1. La4In5O13 (space group #55): DFT (PBEsol) density of electronic states g(E) within roughly 0.4 eV on either side of the Fermi level 0.106 states/eV per atom, Hill shear modulus 53.88 GPa, VRH Young's modulus 143.7 GPa, ν_VRH 0.333, polycrystalline P-wave velocity 5.473 km s⁻¹, aggregate shear-wave velocity VS 2.736 km s⁻¹
2. Mo2RuCo5 (space group #38): DFT (PBEsol) density of electronic states g(E) within roughly 0.2 eV on either side of the Fermi level 0.919 states/eV per atom
3. Ar (space group Fm-3m), at 4 GPa: PBEsol0 computed smallest direct gap 11.42 eV; vs measured: Ar (solid, Fm-3m) at ambient pressure: band gap 14.16 eV (4.2 K, exciton absorption series limit)
4. InAlS3 (space group R3c), +2% biaxial strain in the (0001) plane, other dimensions held: GW (G₀W₀@PBE) computed smallest direct gap 2.323 eV
5. Ta2Zn (space group Fmmm): OFR2 density of electronic states g(E) within roughly 0.2 eV on either side of the Fermi level 0.758 states/eV per atom, ⟨vF⟩ 4.428 10⁵ m/s
6. Ta2NbS6 (space group P-31m): PBEsol+DMFT long-time d-shell moment in the paramagnet (maximum over sites) 0.208 Bohr magnetons, largest instantaneous d-shell magnetic moment 1.691 Bohr magnetons, effective mass enhancement 1.068
7. MnCo2Sn (space group Fm-3m), +2% uniaxial strain along [110]: DFT (PBEsol) density of electronic states g(E) within roughly 0.2 eV on either side of the Fermi level 0.335 states/eV per atom, ⟨vF⟩ 5.276 10⁵ m/s, spin polarization P close to the Fermi level 79.82 %, maximum atom-resolved spin moment 3.141 Bohr magnetons, magnetocrystalline anisotropy energy (positive for an easy axis) 0.009 meV atom⁻¹, uniaxial magnetocrystalline anisotropy constant Ku (positive for easy axis) 0.108 MJ/m³; vs measured: unstrained MnCo2Sn (L2_1, Fm-3m): ordered moment 3.6 μB (for Mn)
8. PbZn4S3Se2 (space group #119): DFT (PBEsol) computed E_gap 0.9 eV
9. TiNi5 (space group #65), under biaxial strain of +0.75% in the (001) plane: r2SCAN+rVV10 density of electronic states g(E) within roughly 0.2 eV on either side of the Fermi level 1.034 states/eV per atom, strain energy Es 0.955 meV atom⁻¹, avg. in-plane stress (+ = tension) 1.841 GPa
10. Na2ScRuO6 (space group #123), P4/mmm atomic arrangement with 67% mixed pairs: DFT (PBEsol) density of electronic states g(E) within roughly 0.4 eV on either side of the Fermi level 0.444 states/eV per atom, spin polarization P close to the Fermi level 17.55 %, maximum atom-resolved spin moment 0.207 Bohr magnetons
11. C2H9N4O4As (space group Cc), on the lattice of C2H9N4O4P: r2SCAN+rVV10 (remark: doubtful) me* 3.44 mₑ
12. Ga5N2P2As (space group C2), C2 order: DFT (PBEsol) (remark: doubtful: it relaxed to a cell whose proportions differ from the given one's by over 8%) directional harmonic mean hole mass ⟨1/mh*⟩⁻¹ 0.158 mₑ, configurational energy (Imm2 ordering taken as zero) -2.066 meV atom⁻¹
13. Fe2Co3Pt (space group P-3m1), -2.4% uniaxial strain along [0001]: PET-OMat-S (machine-learned potential) strain energy Es 7.449 meV atom⁻¹, axial stress under uniaxial loading (tensile positive) -8.566 GPa
14. Zr3NbIn2C2 (space group P3m1): SevenNet-l3i5 (machine-learned potential) ΔEf -0.7 eV per atom
15. ZrMoWO8 (space group #8), 6 GPa: revTPSS directional harmonic mean hole mass ⟨1/mh*⟩⁻¹ 1.805 mₑ
16. In5GaAlP7 (space group #160): PET-MAD-S 1.6 (machine-learned potential) ΔEf -0.4 eV per atom
17. CuIn6Sb2 (space group #189): DFT-LDA (remark: doubtful: it includes the strain energy of another functional's geometry) ΔEf 0.1 eV per atom
18. Ta8Hg (space group #139): PET-OMAD-S (machine-learned potential) ΔEf 0.1 eV per atom
19. Ga4PAs3 (space group Amm2): DFT (PBEsol) aggregate shear-wave velocity VS 3.004 km s⁻¹, ΘD (elastic) 354.0 K
20. 3C-SiC: QSGW computed E_gap 2.6 eV; vs measured: band gap 2.36 eV (3C, approximate)
21. MgCdCoAs2O8 (space group #1), +1.6% (001) biaxial strain, out-of-plane dimension fixed: DFT (PBEsol) total magnetic moment per atom 0.2 μB per atom
22. InAsF6 (space group #148): AM05 computed smallest direct gap 4.131 eV
23. InAlP2 (space group P-4m2): PBE0@PBE computed E_gap 2.9 eV; vs measured: In0.5Al0.5P (zincblende random alloy, F-43m): smallest direct gap 2.6 eV (film, low-temperature optical absorption)
24. Zr4NiGa (space group #124), 3 GPa: WC density of electronic states g(E) within roughly 0.4 eV on either side of the Fermi level 1.236 states/eV per atom
25. ScHfNO2 (space group I212121), +1% biaxial strain in the (001) plane: r2SCAN meta-GGA cell volume per atom 12 Å3/atom
26. MgAg6Al (space group #123): GAM bulk modulus B 76 GPa
27. ZrSiS (space group P4/nmm): WC cell volume per atom 17 Å3/atom; vs measured: volume 16.86 Å³/atom (diffraction)
28. Sn7S6Se (space group #148), under biaxial strain of +2.25% in the (11-20) plane: HSE06 hybrid DFT computed E_gap 0.0 eV
29. Pt2Ni (space group #71), AFM stacking of FM (001) layers: r2SCAN meta-GGA cell volume per atom 14 Å3/atom
30. Sr2CoO3Cl (space group P4/nmm), spins alternating (100) planes: HISS total magnetic moment per atom 0.1 μB per atom
31. KBaHgSb (space group #129): r2SCAN meta-GGA energy at which optical absorption first reaches 10 per micrometre 1.356 eV, spectral reflectance at 589 nm 50.96 %, real refractive index (589 nm) 4.027, real refractive index (193 nm) 1.230, absorption index k at 193 nm 1.703
32. Fe4N3 (space group I4/mmm), spins alternating (110) planes: DFT (PBEsol) total magnetic moment per atom 0.3 μB per atom